Calculated properties

- SiC in P3m1: TPSS near-Fermi-level density of states (DOS, window half-width ≈ 0.2 eV) 0.185 states/eV per atom
- Ag2Cu5 in I4/mmm: r2SCAN+rVV10 near-Fermi-level density of states (DOS, window half-width ≈ 0.2 eV) 0.282 states/eV per atom
- Y4Ti3O12 in R-3, on the lattice of La4Ti3O12: HSE06 hybrid DFT computed minimum vertical band gap 4.153 eV
- Al4CN2O in I-42m: HSE06 hybrid DFT elastic tensor component C33 296.4 GPa, elastic tensor component C44 161.4 GPa, Poisson's ratio (Voigt–Reuss–Hill average) 0.258, polycrystalline longitudinal elastic wave velocity v_l 10.29 km/s, polycrystalline transverse sound velocity 5.877 km/s, Debye characteristic temperature from elastic data 880.9 K
- Ag2CdGeSSe3 in Amm2: HSE06 hybrid DFT mean atomic volume 25.7 Å³/atom
- CuBSSe in Cc, +0.8% biaxial strain in the (100) plane: sX-LDA computed band-gap energy 2.36 eV
- tetragonal TiRh, -1.5% uniaxial strain along [001]: DFT-LDA (remark: doubtful: the average over energy may be far from the value at the Fermi level itself, and can even change the other way) near-Fermi-level density of states (DOS, window half-width ≈ 0.2 eV) 1.245 states/eV per atom
- PdPt6 in C2/m: r2SCAN meta-GGA theoretical density 19.84 g/cm^3, mean nearest-neighbour (NN) spacing 2.768 Å, lattice parameter a 9.245 Å, lattice parameter b 2.781 Å, lattice parameter c 8.356 Å, conventional unit-cell parameter β 95.84 degrees
- MgPt4PdSb in P4/mmm: PET-MAD-S 1.6 (machine-learned potential) mean atomic volume 17.0 Å³/atom
- K2PbAs2 in Ibam: r2SCAN meta-GGA (remark: doubtful) hole conductivity effective mass (directional harmonic mean) 0.639 mₑ
- WGaI6 in F-43m: PBEsol+SOC formation energy per atom -0.23 eV/atom
- Y3AlO6 in R3, at 9 GPa: AM05 electron band mass 0.67 mₑ
- LaInH6 in R-3m: DFT (PBEsol) (remark: without LO-TO splitting) highest phonon wavenumber at q = 0 (without LO–TO splitting) 1378 1/cm
- CrSi in P21/c: r2SCAN meta-GGA mean atomic volume 11.7 Å³/atom; vs expt.: CrSi (P213): volume = 12.33 Å³/atom (diffraction)
- Cs4Ag2PBi in Amm2: DFT (PBEsol) (remark: doubtful: two programs disagree under PBEsol) electron band mass 0.35 mₑ
- Sc2MgGeO5 in P3m1: r2SCAN+rVV10 mean atomic volume 12.0 Å³/atom
- ZnScBi in P4/nmm: MACE-MPA-0 (machine-learned potential) (remark: doubtful: it relaxed to a cell whose proportions differ from the given one's by over 8%) mean atomic volume 23.5 Å³/atom
- Ti3Mo5 in P4/mmm: EAM (force field) mean atomic volume 16.2 Å³/atom
- Ge3Se4 in C2/m: r2SCAN meta-GGA mean atomic volume 23.0 Å³/atom
- C22H14N2 in P21/c, at 1.5 GPa: PET-MAD-S 1.6+D3(BJ) (machine-learned potential) mean atomic volume 8.4 Å³/atom; vs expt.: C22H14N2 (P21/c) at ambient pressure: volume = 9.59 Å³/atom (293 K, diffraction)
- ScGa2YN4 in Pmm2: PBE0 computed band-gap energy 3.18 eV
- W2CoPtNi2 in P4mm: r2SCAN meta-GGA lattice parameter a 2.656 Å, lattice parameter c 11.19 Å, theoretical density 15.55 g/cm^3, mean nearest-neighbour (NN) spacing 2.632 Å
- SrGaSiH in P3m1, -2.4% biaxial strain in the (10-10) plane: evGW0@r2SCAN computed minimum vertical band gap 1.697 eV
- Ta5Co in P4/mmm: DFT (PBEsol) mean atomic volume 16.4 Å³/atom
- V7Rh in I4/mmm, -1% biaxial strain in the (001) plane: rMS-RPBEl mean atomic volume 13.1 Å³/atom
- In2Al4As3P3 in P3m1, +1.5% biaxial strain in the (0001) plane, other dimensions held: r2SCAN meta-GGA electron band mass 0.36 mₑ
- SnPt2SSe5 in P3m1, +3% biaxial strain in the (0001) plane: DFT-LDA near-Fermi-level density of states (DOS, window half-width ≈ 0.2 eV) 0.170 states/eV per atom
- MnWCo3 in Cc: DFT (PBEsol) mean distance d_avg of the 6 nearest atoms from the Mn site 2.448 Å
- SbSeCl in P63mc: DSH computed minimum vertical band gap 1.747 eV
- PdZnC4N4 in P42/mcm, at 3 GPa: PET-OMat-S (machine-learned potential) mean atomic volume 17.3 Å³/atom
- Sn3ZrS4Se4 in P2/m: r2SCAN+D3(BJ) electron band mass 0.50 mₑ
- isoferroplatinum (FePt3): SevenNet-0 (machine-learned potential) (remark: not the ground state) mean atomic volume 14.6 Å³/atom; vs expt.: volume = 14.42 Å³/atom (diffraction)